Simulation summary

Mg6SSeTe4 (space group #156) by r2SCAN meta-GGA => average volume per atom 30.4 Å³ per atom
Ge3Si3C2 (space group #25), -2.4% strain applied along the [001] axis by GFN1-xTB (tight binding) => average volume per atom 17.0 Å³ per atom
BaAg2 (space group Cmmm) by MACE-MPA-0 (machine-learned potential) => B0 29 GPa
Fe3Ni (space group #10) by DFT (PBEsol) => D(E) averaged from about 0.2 eV below to about 0.2 eV above EF 1.022 states/eV per atom, mean Fermi velocity ⟨vF⟩ 2.681 10⁵ m/s, spin polarization near the Fermi level -36.29 %, maximum local spin moment 2.470 Bohr magnetons
CaPd2SiP (space group #107), +1% strain applied along the [100] axis by r2SCAN meta-GGA => computed VBM–CBM gap 0.00 eV
C46H44N6O2 (space group P-1) by rVV10 => a 10.09 Å, unit cell dimension b 10.15 Å, cell length c 10.39 Å, density 1.325 g/cm^3, ⟨dNN⟩ 1.145 Å [lab value: a = 10.136, b = 10.2, c = 10.494 Å (single crystal, 100 K, single-crystal X-ray diffraction, on the paper's own axes)]
WMo2Se6 (space group #187), ε_biax = +3% in the (0001) plane by GFN1-xTB (tight binding) (remark: doubtful: it relaxed to a cell whose proportions differ from the given one's by over 8%) => average volume per atom 21.1 Å³ per atom
IrPt2CoAl4 (space group #65) by HSE06 hybrid DFT (remark: doubtful: it includes the strain energy of another functional's geometry) => formation energy per atom -0.95 eV atom⁻¹